First-principles data

CdHgTe2 (P3m1) by Stillinger-Weber (force field) => volume 34 Å³ per atom
monoclinic In2Al2NAs3 (Pm), uniaxial strain ∥ [100]: +2.4% by DFT-LDA => volume 21 Å³ per atom
tetragonal Sr3ZrOsO7 (I4mm) by SevenNet-0 (machine-learned potential) => volume 15 Å³ per atom
monoclinic SnSiGe2 (Cm), uniaxial strain ∥ [100]: -1% by GFN1-xTB (tight binding) => volume 25 Å³ per atom
tetragonal In5AlN6 (P-4m2) by DFT (PBEsol) => volume 14 Å³ per atom
tetragonal BaAu2Se2 (I4/mmm) by DFT (PBEsol) => volume 23 Å³ per atom
orthorhombic GdWC4 (Pbam) by PBE+U => volume 11 Å³ per atom
trigonal Pb5SiC2 (P3m1), -0.75% equibiaxial strain in (0001) by SevenNet-0 (machine-learned potential) => volume 24 Å³ per atom
tetragonal CdSn4S5 (I4/mmm), +1.5% equibiaxial strain in (001) by vdW-DF-C09 => volume 24 Å³ per atom
monoclinic TaNb4N5 (Cm), uniaxial strain ∥ [001]: -2% by DFT (PBEsol) => volume 11 Å³ per atom
La2Zr2O7 (Fd-3m) by PET-OMat-S (machine-learned potential) => volume 15 Å³ per atom [experiment: volume = 14.35 Å³/atom (diffraction)]
rock-salt TaC (Fm-3m), -1.6% biaxial strain in the (001) plane by PET-OMAD-S (machine-learned potential) => volume 11 Å³ per atom [experiment: unstrained TaC (Fm-3m): volume = 11.04 Å³/atom (diffraction)]
rhombohedral Fe3Co4 (R-3m) by DFT-LDA => volume 10 Å³ per atom
rhombohedral AlBN2 (R3m), uniaxial strain ∥ [0001]: -0.5% by DFT (PBEsol) => volume 8 Å³ per atom
orthorhombic AgCuAl2 (Pmm2) by DFT (PBEsol) => volume 15 Å³ per atom
ZrSi2C2Sn (Imm2) by DFT (PBEsol) => volume 15 Å³ per atom
tetragonal NbO2 (I41/amd), -0.5% equibiaxial strain in (110) by DFT-LDA => volume 11 Å³ per atom [experiment: unstrained NbO2 (I41/a): volume = 11.72 Å³/atom (diffraction)]
monoclinic OsIrTe4 (P2/m) by rVV10 => volume 26 Å³ per atom
tetragonal Li3Ti8O16 (P-4m2), uniaxial strain ∥ [001]: +1.5% by CHGNet 0.3.0 (machine-learned potential) => volume 11 Å³ per atom
K2NiF4-type Sr2ZrO4, uniaxial strain ∥ [110]: +0.5% by DFT (r2SCAN) => volume 16 Å³ per atom
trigonal TiNb2MoN4 (P-3m1) by DFT (PBEsol) => volume 10 Å³ per atom
simple cubic Bi (Pm-3m) by DFT (PBEsol) => volume 34 Å³ per atom [experiment: Bi (R-3m): volume = 35.39 Å³/atom (diffraction)]
trigonal SnGeSi2O8 (P3) by PBE+D3 => volume 18 Å³ per atom
rhombohedral ScInO3 (R3c), -0.75% equibiaxial strain in (10-10) by DFT (PBEsol) => volume 12 Å³ per atom
cubic Mg4ZrSnO8 (F-43m) by MACE-MPA-0 (machine-learned potential) => volume 12 Å³ per atom
rhombohedral InGa3O6 (R32) by GFN1-xTB (tight binding) => volume 11 Å³ per atom
cubic Mo6CoIr (Pm-3), -0.75% equibiaxial strain in (111) by PET-OMat-S (machine-learned potential) => volume 15 Å³ per atom
Li5VP2O9 (I4/mcm), +0.5% biaxial strain in the (100) plane by DFT (PBE) => volume 10 Å³ per atom
cubic La3YFe4O12 (Im-3m) by DFT (PBEsol) => volume 11 Å³ per atom
tetragonal LaCuOSe (P4/nmm) by PBE+D3(BJ) => volume 18 Å³ per atom [experiment: volume = 18.19 Å³/atom (diffraction)]
orthorhombic Ta2NbWMo2 (Cmm2), -0.5% equibiaxial strain in (100) by DFT (r2SCAN) => volume 17 Å³ per atom
AgTaO3 (Pm-3m) by DFT (r2SCAN) => volume 12 Å³ per atom [experiment: AgTaO3 (R3c): volume = 12.10 Å³/atom (diffraction)]